Ni4GeSi3 [Pm] (ε_biax = +1.2% in the (010) plane) was studied in DFT-PBE, where its density of states within about 0.2 eV of the Fermi level equals 0.318 states/eV per atom and its mean in-plane stress, positive in tension equals 0.952 GPa.

Within DFT (LDA), TiTaCSi [R3m] (P = 1.5 GPa) is found to have a density of states within about 0.2 eV of the Fermi level of 0.587 states/eV per atom and a mean Fermi velocity of 4.356 10⁵ m/s.

cubic Laves phase ScAl2 was studied in LAK, where its density of states within about 0.2 eV of the Fermi level equals 0.536 states/eV per atom.

Within DFT-PBEsol, Mn6RuPtN2 (manganese ruthenium platinum nitride) [P4/mmm] (ε_biax = -0.75% in the (001) plane) (remark: doubtful) is found to have a density of states within about 0.2 eV of the Fermi level of 1.015 states/eV per atom, a spin polarisation near the Fermi level of 22.80 %, a largest spin moment on one atom of 3.064 μB, an energy relative to the unstrained cell of 1.645 meV/atom and a mean in-plane stress, positive in tension of -1.856 GPa.

Within DFT-PBEsol, ZrTiN2 (zirconium titanium nitride) [P4/mmm] (ε_biax = -0.5% in the (110) plane) is found to have a density of states within about 0.2 eV of the Fermi level of 0.398 states/eV per atom, a mean Fermi velocity of 7.597 10⁵ m/s, an energy relative to the unstrained cell of 1.222 meV/atom and a mean in-plane stress, positive in tension of -3.502 GPa.

Co2B [I4/mcm] (on the lattice of Mo2B) was studied in DFT-PBEsol, where its density of states within about 0.2 eV of the Fermi level equals 1.141 states/eV per atom, its spin polarisation near the Fermi level equals -71.13 % and its largest spin moment on one atom equals 1.419 μB. Experiment gives unstrained Co2B (tetragonal I4/mcm) an ordered moment of 0.76 μB (for Co, magnetization).

Within DFT-r2SCAN, PdSi (palladium silicide) [Pm-3m] (P = 1.5 GPa) is found to have a density of states within about 0.2 eV of the Fermi level of 0.306 states/eV per atom and a mean Fermi velocity of 10.05 10⁵ m/s.

WMnB8 (tungsten manganese boride) [P2/m] was studied in DFT-PBE, where its density of states within about 0.2 eV of the Fermi level equals 0.134 states/eV per atom, its spin polarisation near the Fermi level equals 14.20 % and its largest spin moment on one atom equals 0.675 μB.

Ta2W3CN4 [I4/mmm] (on the lattice of Ta2Nb3CN4) was studied in DFT-PBEsol, where its density of states within about 0.2 eV of the Fermi level equals 0.570 states/eV per atom.

TaNbC2 (tantalum niobium carbide) [P3m1] (fixed TaNbN2 cell) was studied in DFT-PBE, where its density of states within about 0.2 eV of the Fermi level equals 0.665 states/eV per atom and its mean Fermi velocity equals 4.084 10⁵ m/s.

Within PW91, Ni [Fm-3m] is found to have a density of states within about 0.2 eV of the Fermi level of 1.598 states/eV per atom, a mean Fermi velocity of 2.934 10⁵ m/s, a spin polarisation near the Fermi level of -79.01 % and a largest spin moment on one atom of 0.653 μB. When Ni (Fm-3m) is measured, the ordered moment is 0.6 μB (fcc, for Ni, 0 K, neutron diffraction).

Within DFT-PBE, Cs2PtAuF6 (cesium platinum gold fluoride) [Fm-3m] is found to have a density of states within about 0.2 eV of the Fermi level of 0.180 states/eV per atom.

Within DFT-r2SCAN, C54 TiSi2 [Fddd] is found to have a density of states within about 0.2 eV of the Fermi level of 0.334 states/eV per atom.

AgCu3InBi [P-6m2] was studied in DFT (LDA), where its density of states within about 0.2 eV of the Fermi level equals 0.334 states/eV per atom.

MgCdSn2O4 (magnesium cadmium tin oxide) [Pm] (fixed MgCdZn2O4 cell) was studied in DFT-r2SCAN, where its density of states within about 0.2 eV of the Fermi level equals 0.175 states/eV per atom.

Within DFT-r2SCAN, 1T-TiSe2 ((0001) plane strained biaxially by +3%, remaining dimensions unchanged) is found to have a density of states within about 0.2 eV of the Fermi level of 0.194 states/eV per atom and a mean Fermi velocity of 3.189 10⁵ m/s.